## TaSn$_{2}$S$_{5}$Se, $\mathrm{Sn_{S}}^{0}$ defect (site 3 of 3) in a sheet, 36-atom host supercell
PBE results
electronic DOS in a window of about ±0.4 eV centered on the Fermi energy: 0.236 states/eV per atom

## D03 Fe$_{3}$Al (110) surface, film 4.1 angstroms in thickness
PBE results
E$_{surf}$: 2.10 J/m^2

## wurtzite GaAs (10$\bar{1}$0) surface (space group P6$_{3}$mc), film 10.4 angstroms in thickness
PBE0@PBE results
VBM depth below vacuum: 5.61 eV
observed: GaAs (F-43m): ionisation energy = 5.5 eV (sum of gap and electron affinity)

## CoRu, thin (001)-oriented layer, ~12 Å thick, outermost Ru replaced by Mn
r²SCAN results
electronic DOS in a window of about ±0.2 eV centered on the Fermi energy: 1.032 states/eV per atom
spin polarization ratio near the Fermi energy: -2.60 %
maximum atom-resolved spin moment: 3.623 μB

## monoclinic AgO (001) surface, film 10.7 angstroms in thickness
r²SCAN results
conduction band minimum below the vacuum level: 5.84 eV

## α-cristobalite SiO2 (space group P41212), (001) surface, 5.3 Å film
PBE results
remark: doubtful: it includes the strain energy of another functional's geometry
E$_{surf}$: 1.92 J/m^2
observed: SiO2 (amorphous): mean surface energy = 0.27 J/m² (surface enthalpy)

## orthorhombic HgZn$_{2}$SeTe$_{2}$ (space group Imm2)
PET-MAD-S 1.6 (machine-learned potential) results
arithmetic mean of the Voigt and Reuss shear moduli: 21.39 GPa
E$_{Hill}$: 55.78 GPa

## skippenite (Bi$_{2}$Se$_{2}$Te), freestanding sheet, 2 layers thick
PBE0@PBE results
calculated E$_{g}$^dir: 1.713 eV
observed: bulk Bi2Se2Te (alloy, R-3m): band gap = 0.25 eV (ARPES at 10-80 K)

## orthorhombic GeSiO$_{4}$ (space group Pmn2$_{1}$)
HSE06@PBE results
calculated energy band gap: 4.72 eV

## cubic perovskite CsCdBr$_{3}$
r²SCAN results
cell volume per atom: 34.1 Å3/atom
observed: volume = 30.28 Å³/atom (diffraction)

## orthorhombic CSi$_{7}$ (space group Amm2), $\mathrm{As_{C}}$ defect, on 1 of 4 sublattice sites
PBE results
remark: doubtful: it includes the strain energy of another functional's geometry
ΔE$_{sub}$: -1.80 eV

## monoclinic SnSi$_{4}$Ge$_{5}$ (space group Cm)
optB88-vdW results
cell volume per atom: 23.6 Å3/atom

## tetragonal GaAlP$_{2}$ (space group P$\bar{4}$m2)
r²SCAN results
arithmetic mean of the Voigt and Reuss shear moduli: 54.36 GPa
E$_{Hill}$: 135.5 GPa
C11: 171.6 GPa
C12: 31.90 GPa
C13: 63.90 GPa
C33: 139.5 GPa

## orthorhombic FeCoB (110) surface (space group Fmmm), film 5.3 angstroms in thickness
LDA results
calculated energy band gap: 0.00 eV

## monoclinic Al$_{2}$Cu (001) surface (space group P2/m), film 19.7 angstroms in thickness
r²SCAN results
remark: doubtful: it includes the strain energy of another functional's geometry
E$_{surf}$: 0.99 J/m^2

## Hf4SiGe3O16 (space group P-43m)
PBE results
E$_{f}$: -2.64 eV/atom

## GaAl4As5 (space group Imm2), neutral As vacancy (next to 3 Al and 1 Ga), 30-atom cell, from the pure elements
LDA results
E$_{f}$: 3.81 eV

## orthorhombic TaWMo (100) surface (space group Fmm2), film 7.9 angstroms in thickness
PBE results
WF: 4.10 eV

## rhombohedral CuInSTe (space group R3m)
PBEsol results
electronic DOS in a window of about ±0.2 eV centered on the Fermi energy: 0.283 states/eV per atom
mean magnitude of the group velocity on the Fermi surface: 3.508 10⁵ m/s
arithmetic mean of the Voigt and Reuss shear moduli: 13.66 GPa
E$_{Hill}$: 37.95 GPa
C11: 77.64 GPa
C12: 55.60 GPa

## orthorhombic PdPt$_{5}$Ge$_{3}$ (space group Amm2)
PBEsol results
electronic DOS in a window of about ±0.2 eV centered on the Fermi energy: 0.231 states/eV per atom
arithmetic mean of the Voigt and Reuss shear moduli: 42.55 GPa
E$_{Hill}$: 119.6 GPa
isotropic Poisson ratio (VRH): 0.405
polycrystalline longitudinal sound velocity: 4.101 km/s
transverse elastic wave velocity in the polycrystal: 1.640 km/s

## hexagonal Li$_{9}$Ge$_{4}$ (space group P6$_{3}$/mmc)
PBE results
E$_{f}$: -0.35 eV/atom

## rhombohedral CsSbF$_{6}$ (11$\bar{2}$0) surface (space group R$\bar{3}$), film 4.1 angstroms in thickness
PET-OMAD-S (machine-learned potential) results
E$_{surf}$: 0.07 J/m^2

## Pb3SSeTe (space group P3m1), neutral S-on-Se antisite, 24-atom cell, from the pure elements
PET-MAD-S 1.6 (machine-learned potential) results
E$_{f}$: 0.02 eV

## monoclinic Sn$_{3}$Ge$_{3}$SeS$_{2}$Te$_{3}$ (space group Cm)
PBEsol results
cell volume per atom: 25.5 Å3/atom